{"compound": "HgSc₂SeTe₃", "space_group": "P1", "method": "DFT-PBEsol", "remark": "doubtful", "hole effective mass (harmonic mean over directions) [m_e]": 1.473}
{"compound": "CoTa₂", "space_group": "I4/mcm", "method": "DFT-HSE06", "volume per atom [Å^3/atom]": 15.2, "observed": "volume 15.49 Å³/atom (diffraction)"}
{"compound": "Cl₆KSrTl", "space_group": "P312", "method": "DFT-r2SCAN", "m_e* [m_e]": 0.98}
{"compound": "IrLa₄Zn₃", "space_group": "P4/mmm", "method": "r²SCAN+SOC", "volume per atom [Å^3/atom]": 25.4}
{"compound": "BInPSb", "space_group": "R3m", "system": "uniaxial strain ∥ [0001]: -1.5%, transverse dimensions constant", "method": "vdW-DF3-opt1", "strain energy [meV/atom]": 2.889, "applied uniaxial stress (σ > 0 for tension) [GPa]": -2.775}
{"compound": "Be2HF3", "space_group": "C2", "method": "LAK", "remark": "doubtful: it includes the strain energy of another functional's geometry", "energy of mixing ΔE_mix (reference states: BeH₂ and BeF₂, both in space group I-42d) [meV/atom]": 24.44}
{"compound": "InLaSe₃", "space_group": "Pnma", "method": "DFT-PBEsol", "calculated band gap [eV]": 0.89}
{"compound": "CuNi", "space_group": "Pm-3m", "method": "mBEEF", "magnetic moment per atom [μB per atom]": 0.19}
{"compound": "CsCl-type cobalt monosilicide", "space_group": "Pm-3m", "method": "DFT-HSE06", "remark": "without LO-TO splitting", "maximum zone-center phonon frequency (no LO-TO splitting) [cm^-1]": 277, "observed": "CoSi (P213): highest zone-centre phonon 420 cm⁻¹ (single crystal, infrared reflectivity)"}
{"compound": "GaLaNi", "space_group": "C2/m", "method": "DFT (LDA)", "calculated band gap [eV]": 0.00}
{"compound": "Ag₂GaSrZn", "space_group": "Imm2", "method": "DFT-PBEsol", "formation energy from the elements [eV per atom]": -0.24}
{"compound": "Sn5S2Se2Te", "space_group": "R3m", "method": "DFT-r2SCAN", "calculated minimum direct band gap [eV]": 0.300}
{"compound": "As₄Pt₄Zr₃", "space_group": "I-42m", "method": "PET-OMAD-S (machine-learned potential)", "volume per atom [Å^3/atom]": 20.5}
{"compound": "HfMnNiTi", "space_group": "P4mm", "method": "r²SCAN+SOC", "calculated band gap [eV]": 0.00}
{"compound": "CHf₂N₅Ti₄", "space_group": "P3m1", "method": "HISS+SOC", "DOS near E_F (about ±0.4 eV) [states/eV per atom]": 0.281}
{"compound": "CTiY", "space_group": "P4/nmm", "system": "same cell size and shape as YTiO", "method": "DFT-r2SCAN", "DOS near E_F (about ±0.2 eV) [states/eV per atom]": 0.732}
{"compound": "Cu2HgSnS2Se2", "space_group": "Fmm2", "method": "DFT-HSE06", "volume per atom [Å^3/atom]": 23.2}
{"compound": "Be₂S₄TeZn₃", "space_group": "R3m", "method": "DFT-PBEsol", "hole effective mass (harmonic mean over directions) [m_e]": 0.359, "modulus of rigidity (Hill average) [GPa]": 39.28, "Hill Young's modulus E_H [GPa]": 100.6, "c11 [GPa]": 131.2, "c12 [GPa]": 53.57}
{"compound": "AlB2N3", "space_group": "Cm", "method": "DD-r²SCANH", "calculated minimum direct band gap [eV]": 5.394}
{"compound": "BiCdPSi", "space_group": "I2₁2₁2₁", "method": "PET-OMat-S (machine-learned potential)", "compression modulus [GPa]": 47}
{"compound": "C₄Si₃Sn₇", "space_group": "R3m", "method": "DFT-PBEsol", "formation energy from the elements [eV per atom]": 0.58}
{"compound": "AsLiRuZr", "space_group": "F-43m", "system": "same cell size and shape as LiZrRuSb", "method": "DFT-HSE06", "calculated band gap [eV]": 0.67}
{"compound": "AlGa₃P₂Sb₂", "space_group": "Pm", "method": "PET-MAD-S 1.6 (machine-learned potential)", "polycrystalline P-wave velocity [km s⁻¹]": 4.973, "isotropic aggregate V_S [km s⁻¹]": 2.899, "Θ_D (elastic) [K]": 330.3}
{"compound": "AlBN2", "space_group": "Cm", "system": "+1% biaxial strain in the (010) plane", "method": "PBEsol on HSE06 bands + SOC", "spherically averaged electron mobility μ_n (300 K) [cm²/Vs]": 37.98, "average electron mobility in the strained plane at room temperature [cm²/Vs]": 27.11, "out-of-plane electron mobility at room temperature under in-plane strain [cm²/Vs]": 59.72, "hole mobility μ_h at room temperature (averaged over directions) [cm²/Vs]": 11.58, "mean mobility of holes parallel to the strained plane at room temperature [cm²/Vs]": 1.670, "300 K hole mobility in the direction normal to the strained plane [cm²/Vs]": 31.41}